DFT results

## CsGaP [Immm]
r²SCANh results
calculated E<sub>g</sub>^dir: 1.22 eV
density: 3.91 g/cm³
E<sub>hull</sub> (compound itself excluded from the hull): 40 meV per atom

## tetragonal O<sub>5</sub>SiSr<sub>3</sub> [#140]
HSE06 results
calculated E<sub>g</sub>^dir: 5.66 eV

## rhombohedral yttrium indium oxide Y<sub>3</sub>InO<sub>6</sub> [#148]
HSE06 results
calculated E<sub>g</sub>^dir: 5.37 eV
bandgap calculated with spin–orbit coupling (SOC): 5.20 eV
experiment: Y1.5In0.5O3 (alloy, Ia-3): band gap 4.7 eV (film, UV-vis transmission)

## monoclinic silver zinc gallium selenide AgZnGaSe<sub>3</sub> [#8]
HSE06 results
calculated E<sub>g</sub>^dir: 1.10 eV
bandgap calculated with spin–orbit coupling (SOC): 1.05 eV
density: 5.42 g/cm³
E<sub>hull</sub> (compound itself excluded from the hull): 21 meV per atom

## triclinic iron tantalum oxide Fe<sub>4</sub>Ta<sub>2</sub>O<sub>9</sub> [#2]
HSE06 results
calculated E<sub>g</sub>^dir: 2.68 eV

## hexagonal GaNO<sub>2</sub>Zn<sub>2</sub> [#186]
HSE06 results
calculated E<sub>g</sub>^dir: 2.50 eV
bandgap calculated with spin–orbit coupling (SOC): 2.49 eV

## monoclinic mercury zinc telluride HgZn<sub>2</sub>Te<sub>3</sub> [#9]
HSE06 results
calculated E<sub>g</sub>^dir: 1.43 eV

## orthorhombic titanium tin oxide Ti<sub>3</sub>SnO<sub>8</sub> [#71]
HSE06 results
calculated E<sub>g</sub>^dir: 3.44 eV
density: 5.03 g/cm³
E<sub>hull</sub> (compound itself excluded from the hull): 50 meV per atom

## tetragonal thallium cadmium tin sulfide Tl<sub>2</sub>CdSnS<sub>4</sub> [#121]
HSE06 results
calculated E<sub>g</sub>^dir: 1.45 eV
bandgap calculated with spin–orbit coupling (SOC): 1.22 eV

## triclinic potassium lead oxide K<sub>6</sub>Pb<sub>2</sub>O<sub>5</sub> [#2]
HSE06 results
calculated E<sub>g</sub>^dir: 3.09 eV
bandgap calculated with spin–orbit coupling (SOC): 3.09 eV

## tetragonal OTeZr [#129]
HSE06 results
calculated E<sub>g</sub>^dir: 1.50 eV

## orthorhombic calcium bismuth tantalum oxide CaBiTaO<sub>5</sub> [#61]
HSE06 results
calculated E<sub>g</sub>^dir: 4.38 eV
bandgap calculated with spin–orbit coupling (SOC): 4.07 eV
density: 7.35 g/cm³
E<sub>hull</sub> (compound itself excluded from the hull): 22 meV per atom

## orthorhombic silver magnesium fluoride AgMgF<sub>3</sub> [#62]
HSE06 results
calculated E<sub>g</sub>^dir: 4.26 eV

## LiBeAs [P4/nmm]
HSE06 results
calculated E<sub>g</sub>^dir: 1.92 eV
bandgap calculated with spin–orbit coupling (SOC): 1.48 eV

## monoclinic gadolinium chloride GdCl<sub>3</sub> [#12]
HSE06 results
calculated E<sub>g</sub>^dir: 6.03 eV

## rhombohedral indium tungsten oxide In<sub>6</sub>WO<sub>12</sub> [#148]
HSE06 results
calculated E<sub>g</sub>^dir: 3.77 eV